Calculated properties

1. ZrMoS4 (P-6m2), -1.6% uniaxial strain along [0001]: GFN1-xTB (tight binding) (remark: doubtful: it relaxed to a cell whose proportions differ from the given one's by over 8%) strain energy per atom 1.305 meV/atom, tension-positive uniaxial stress -1.311 GPa
2. Al5GaN6 (No. 123), on the lattice of Al5InN6: LDA (remark: doubtful) direction-averaged hole mass mh (harmonic mean) 0.572 m_e
3. SiO2 (P1), +0.5% biaxial strain in the (001) plane: PBEsol length of lattice vector a 4.974 Å, unit cell dimension b 7.167 Å, c lattice constant 7.104 Å, crystallographic density Dx 1.905 g cm⁻³, average nearest-neighbour interatomic distance 1.631 Å, distance from silicon to the closest atom in its first coordination shell 1.620 Å; vs experiment: unstrained SiO2 (α-tridymite, triclinic (pseudo-orthorhombic), P1): density 2.281 g/cm³
4. hexagonal ZnSe, +1% biaxial strain in the (0001) plane: GLLB-SC computed smallest direct gap 2.107 eV; vs experiment: unstrained ZnSe (wurtzite, P63mc): band gap 2.8 eV (0 K, direct)
5. PtAl (R-3m): MACE-MPA-0 (machine-learned potential) atomic volume 15.0 A^3/atom
6. IrSi (No. 221), on the lattice of CoSi: r2SCAN density of electronic states g(E) within roughly 0.2 eV on either side of the Fermi level 0.864 states/eV per atom, mean carrier speed at the Fermi energy 4.263 10⁵ m/s
7. MgCo6P4 (No. 187): r2SCAN atomic volume 11.1 A^3/atom; vs experiment: volume 11.62 Å³/atom (diffraction)
8. ZrSi2O6 (No. 21): PBE0 computed smallest direct gap 7.698 eV
9. beta-Ti: CHGNet 0.3.0 (machine-learned potential) atomic volume 17.5 A^3/atom; vs experiment: volume 17.68 Å³/atom (298 K, diffraction)
10. Na2CaOF2 (No. 123), +1% uniaxial strain along [001], other dimensions held: revPBE+D3(BJ) computed Eg 2.46 eV
11. Ti2Ga2SnGe (P4mm), +0.5% uniaxial strain along [110]: SevenNet-l3i5 (machine-learned potential) atomic volume 18.0 A^3/atom
12. 1T-HfS2 (P-3m1), +2.4% biaxial strain in the (0001) plane: HSE06@PBE computed smallest direct gap 2.778 eV